| compound | symmetry | system | theory | remark | result | expt. |
|---|---|---|---|---|---|---|
| Zr3Se4(001) surface | C2/m, No. 12 | 11.8 Å film | DFT-r2SCAN | - | density of states N(E) averaged over approximately E_F ± 0.2 eV 0.292 states/eV per atom | - |
| RbCl2 | I4/mmm, No. 139 | - | DFT-PBEsol | - | elastic stiffness constant C11 19.36 GPa; elastic stiffness constant C12 9.32 GPa; elastic stiffness constant C13 -4.21 GPa; elastic stiffness constant C33 33.90 GPa; elastic stiffness constant C44 -1.36 GPa | - |
| Co(0001) surface | P6/mmm, No. 191 | 8.8 Å film | DFT-r2SCAN | - | WF 4.87 eV | Co (hcp, P63/mmc): work function 5.1 eV ((0001) face, 300 K, photoemission) |
| Ba3LaO4 | Pmn21 | - | DFT-r2SCAN | - | a 9.056 Å; cell length b 7.688 Å; cell length c 5.479 Å; ρ_calc 5.354 g/cm3; mean distance to the closest neighbouring atom 2.453 Å; minimum interatomic distance 2.329 Å | - |
| BaCo2Si2 | - | (101) slab, about 11 Å thick (on the ordered crystal's own axes), with Pb for the outermost Si | DFT-PBEsol | - | WF 4.02 eV | - |
| Ti2InN | P6_3/mmc, No. 194 | - | optB86b-vdW | - | density of states N(E) averaged over approximately E_F ± 0.4 eV 0.542 states/eV per atom | - |
| YCu2O4 | I4_1/a, No. 88 | gadolinium dopant on an yttrium site, 1 in 4 | DFT-PBEsol | - | density of states N(E) averaged over approximately E_F ± 0.4 eV 0.394 states/eV per atom; spin polarization P close to the Fermi level 23.97 %; net spin magnetization integrated over the cell 10.45 μ_B; largest local spin magnetic moment μ_spin 6.896 μ_B | - |
| ScVO3(11-20) surface | R-3, No. 148 | 5.1 Å film | DFT-r2SCAN | - | WF 3.85 eV | - |
| ScZrZn2(110) surface | Fm-3m, No. 225 | 4.7 Å film | DFT (LDA) | - | WF 3.72 eV | - |
| Co3Si | P6_3/mmc, No. 194 | chromium dopant on a cobalt site, 1 in 18 | DFT-r2SCAN | - | spin polarization P close to the Fermi level -54.22 %; net spin magnetization integrated over the cell 24.4 μ_B; largest local spin magnetic moment μ_spin 2.149 μ_B | - |
| Ag2GaAl6 | C2/m | - | DFT-r2SCAN | - | a 9.320 Å; cell length b 8.622 Å; cell length c 4.079 Å | - |
| SrCrF4 | I4/mcm, No. 140 | - | TASK | - | largest local spin magnetic moment μ_spin 3.860 μ_B | - |
| TiAu2(101) surface | I4/mmm, No. 139 | 9.5 Å film | DFT-PBEsol | - | WF 5.08 eV | - |
| MnCo5Ga2 | I4/mmm | (100) surface, 4.0 Å film | DFT-PBEsol | - | net magnetization 1.26 μB/atom | - |
| In2AlAs2Sb | I-4m2, No. 119 | selenium dopant on an arsenic site, 1 in 10 | r²SCAN+SOC | doubtful | energy of substitution 0.09 eV | - |
| Cu2HfSe3(110) surface | C2/m, No. 12 | 3.7 Å film | HLE16 | - | electron affinity (EA) 5.53 eV | - |
| Ni9Pb2Ge | P-3m1, No. 164 | - | DFT-HSE06 | doubtful: it includes the strain energy of another functional's geometry | mixing energy relative to Ni3Ge and Ni3Pb in the Pm-3m structure 26.79 meV/atom | - |
| Sc4SiPS2 | - | (100) film, about 10 Å thick | SOGGA | - | WF 3.70 eV | - |
| Fe7Ir(100) surface | I4/mmm, No. 139 | 6.0 Å film | DFT-r2SCAN | - | WF 4.88 eV | - |
| AlH3 | Cmcm, No. 63 | neutral hydrogen vacancy defect (site 4 of 4), 72-atom cell, Al-rich | PET-OMat-S (machine-learned potential) | - | defect formation energy 0.87 eV | - |
| Pb2Sn2SeTe3 | C2/m | - | PET-OMat-S (machine-learned potential) | - | formation energy from the elements -0.38 eV atom⁻¹ | - |
| AgPdPb8 | C222, No. 21 | - | DFT-PBEsol | - | density of states N(E) averaged over approximately E_F ± 0.4 eV 0.454 states/eV per atom | - |
| BaCuMnSe3 | Cmcm | - | PBEsol+DMFT | - | largest long-lived d-shell local moment in the paramagnetic state 4.204 μ_B; largest instantaneous d-shell moment m_inst 4.286 μ_B | - |
| ordered In0.5Al0.5Se | R3m, No. 160 | - | DFT-PBEsol | - | bulk elastic modulus 51 GPa | - |
| MgMn2O8 | - | rhenium dopant on a manganese site in a sheet, 1 in 6 | DFT-HSE06 | doubtful | electron affinity (EA) 6.37 eV | - |
| HfPt2S2Se4 | C2/m, No. 12 | isolated sheet, 1 layer | SevenNet-l3i5+D3(BJ) (machine-learned potential) | - | formation energy from the elements -0.64 eV atom⁻¹ | - |
| MgGa5 | R32 | neutral Ga-on-Mg antisite, 24-atom cell | DFT-r2SCAN | - | density of states N(E) averaged over approximately E_F ± 0.4 eV 0.347 states/eV per atom | - |
| Fe2CoPtB2(110) surface | Fmm2, No. 42 | 7.4 Å film | DFT-HSE06 | doubtful: it includes the strain energy of another functional's geometry | surface energy σ 1.76 J/m2 | - |
| HfIn2 | - | (001) slab, about 13 Å thick, with Zn for the outermost In | DFT-HSE06 | - | density of states N(E) averaged over approximately E_F ± 0.2 eV 0.401 states/eV per atom | - |
| cubic double perovskite Sr2AlTaO6 | - | bismuth dopant on a tantalum site, 1 in 4 | DFT-PBEsol | - | energy of substitution 8.45 eV | - |
| NiSeO3 | Pnma | neutral O vacancy (3-fold site), 40-atom cell | DFT-PBEsol | not the ground state; doubtful: the moment doesn't fit the electron count, so bands are partly filled on this k-mesh | net spin magnetization integrated over the cell 15.58 μ_B; largest local spin magnetic moment μ_spin 1.576 μ_B | - |
| HfTa4C5 | I4/m | (001) surface, 6.7 Å film | DFT-PBEsol | - | WF 3.34 eV | - |